Computed values

We ran r²SCAN+rVV10 on Ga5Si2As5Te4 (#21) and found that its calculated VBM–CBM gap is 0.2 eV.

In experiments on Bi2S3 (Pnma), the band gap is 1.3 eV (direct). We ran an optimally tuned hybrid with spin-orbit coupling on Bi2S3 (C2/m) and found that its calculated VBM–CBM gap is 1.2 eV.

We ran r2SCAN on Sc2TiN3 (#71) and found that its calculated VBM–CBM gap is 0.0 eV.

We ran HSE06 on Si5C6 (#167) and found that its calculated VBM–CBM gap is 3.6 eV.

We ran r2SCAN on SrOs2Be2 (#139) and found that its calculated VBM–CBM gap is 0.0 eV.

Experimentally, Ba5Ta4O15 (P-3m1) has a band gap of 3.98 eV (powder, UV-vis diffuse reflectance). When hexagonal perovskite Ba5Ta4O15 is calculated with r²SCANh, the calculated VBM–CBM gap is 4.5 eV.

When LiBa2Bi (#225) is calculated with r²SCANh, the calculated VBM–CBM gap is 0.0 eV.

We ran HSE06+D3 on SrAl2Bi2 (#166) (remark: without spin-orbit coupling) and found that its calculated VBM–CBM gap is 0.0 eV.

We ran HSE06 on SrZrTe2 (#194) and found that its calculated VBM–CBM gap is 0.0 eV.

When ZnSbAs (#92) is calculated with HSE06, the calculated VBM–CBM gap is 1.4 eV.

When B22P3S4 (#164) is calculated with HSE06, the calculated VBM–CBM gap is 3.9 eV.

When Ce2CdN2Se2 (#137) is calculated with HSE06, the calculated VBM–CBM gap is 1.9 eV.